Computed values

SrMgSnSe4 (Fdd2, orthorhombic) by HSE06+D3 -> calculated band gap 2.94 eV [experiment: SrMgSnSe4 (orthorhombic): band gap 1.8 eV]
monoclinic NiP2, at the r2SCAN geometry by B3LYP -> calculated band gap 1.58 eV [experiment: band gap 0.5 eV (monoclinic, polycrystal, thermal gap, extrapolated to 0 K, resistivity versus temperature)]
NdFeO3 (Pnma, orthorhombic), geometry optimized at the r²SCAN+U level by LC-ωPBE (remark: 4f levels left out) -> calculated band gap 8.88 eV [experiment: optical gap 2.06 eV (orthorhombic)]
EuMg2Sb2 (P-3m1, trigonal) by r²SCANh -> calculated band gap 1.04 eV
body-centered cubic Ag3PO4, at the r2SCAN geometry by r²SCANh -> calculated band gap 1.46 eV
Ta3N5 (Cmcm, orthorhombic), at the r2SCAN geometry by G0W0 from r²SCAN -> calculated band gap 2.26 eV
SrCd2Sb2 (P-3m1) by rVV10 -> calculated band gap 0.00 eV
Ba2YGaTe5 (Cmc21, orthorhombic), structure relaxed with r2SCAN+rVV10 by HSE06 -> calculated band gap 1.06 eV [experiment: band gap 1.08 eV (powder, diffuse reflectance)]
P2Se5 (P21/c), on the r2SCAN+rVV10 structure by PBE0 -> calculated band gap 2.68 eV
Ca2MgSi2O7 (P-421m, tetragonal) by optB86b-vdW -> calculated band gap 4.58 eV [experiment: optical gap 7.0 eV (roughly, between 10 K and room temperature, from the excitation spectra of Eu²⁺)]
IrS2 (Pnma, orthorhombic), at the r2SCAN geometry by G0W0 from PBE -> calculated band gap 0.98 eV [experiment: optical gap 0.9 eV (300 K, direct)]
black orthorhombic CsPbI3 by HSE06, corrected for spin-orbit coupling -> calculated band gap 1.16 eV
rutile MgF2 by HSE06+D3 -> calculated band gap 9.56 eV [experiment: band gap 12.2 eV]
spinel CdIn2O4, at the r2SCAN geometry by PBE0 -> calculated band gap 3.21 eV
vacancy-ordered double perovskite Cs2SnI6, structure relaxed with r2SCAN+rVV10 by DD-RSH-CAM (remark: without spin–orbit coupling, which may invert its bands) -> calculated band gap 1.52 eV
K2AgVS4 (Fddd) by vdW-DF2 -> calculated band gap 1.25 eV
GdFeO3 (Pnma, orthorhombic) by HSE06+D3 -> calculated band gap 3.63 eV [experiment: band gap 2.18 eV (powder, UV-vis diffuse reflectance)]
rock salt CaO (Fm-3m, cubic), at the r2SCAN geometry by PBE0 -> calculated band gap 6.05 eV [experiment: band gap 7.0 eV (NaCl type, approximate value)]
NaMgF3 (Pnma) by B3LYP -> calculated band gap 9.41 eV
anatase (TiO2) by LDA -> calculated band gap 2.08 eV [experiment: band gap 3.28 eV (anatase, commercial powder, 9 m2/g)]
LaVO4 (P21/c, monoclinic), at the r2SCAN geometry by an optimally tuned hybrid with spin-orbit coupling -> calculated band gap 5.71 eV [experiment: band gap 3.5 eV (monoclinic monazite, powder)]
ZnCr2Se4 (Fd-3m) by rVV10 -> calculated band gap 0.10 eV [experiment: optical gap 1.3 eV (spinel, 298 K)]
B1 RbF, at the r2SCAN geometry by HSE06 -> calculated band gap 7.63 eV [experiment: band gap 10.3 eV]
Tl3VS4 (I-43m, cubic), structure relaxed with r2SCAN+rVV10 by DD-RSH-CAM with spin-orbit coupling -> calculated band gap 2.83 eV [experiment: band gap 1.76 eV (cubic, photoconductivity)]
Rb2TeI6 (Fm-3m, cubic), structure relaxed with r2SCAN+rVV10 by r²SCANh -> calculated band gap 1.80 eV [experiment: Rb2TeI6 (P4/mnc): optical gap 1.46 eV (300 K, diffuse reflectance)]
KCu3S2 (C2/m, monoclinic), at the r2SCAN geometry by CAM-B3LYP -> calculated band gap 4.29 eV [experiment: band gap 1.46 eV (powder, UV-vis absorption)]
vacancy-ordered double perovskite Rb2TeBr6 (Fm-3m, cubic), structure relaxed with r2SCAN+rVV10 by G0W0 from r²SCAN -> calculated band gap 3.29 eV [experiment: optical gap 2.07 eV (powder, UV-visible absorption edge)]
natrotantite (Na2Ta4O11), at the r2SCAN geometry by HISS -> calculated band gap 5.84 eV [experiment: band gap 4.1 eV (powder, UV-vis diffuse reflectance)]
α-GeSe (Pnma), on the r2SCAN+rVV10 structure by DD-RSH-CAM with spin-orbit coupling -> calculated band gap 1.29 eV [experiment: band gap 1.13 eV (single crystal, room-temperature absorption)]
inverse spinel MgIn2S4 (Imma, orthorhombic), at the r2SCAN geometry by G0W0 from r²SCAN -> calculated band gap 2.27 eV
RbAuI3 (C2/m, monoclinic) by r²SCAN0 -> calculated band gap 2.30 eV [experiment: band gap 1.11 eV (distorted double perovskite, monoclinic, powder absorption spectroscopy)]
KBO2 (R-3c, rhombohedral) by HSE06 -> calculated band gap 5.83 eV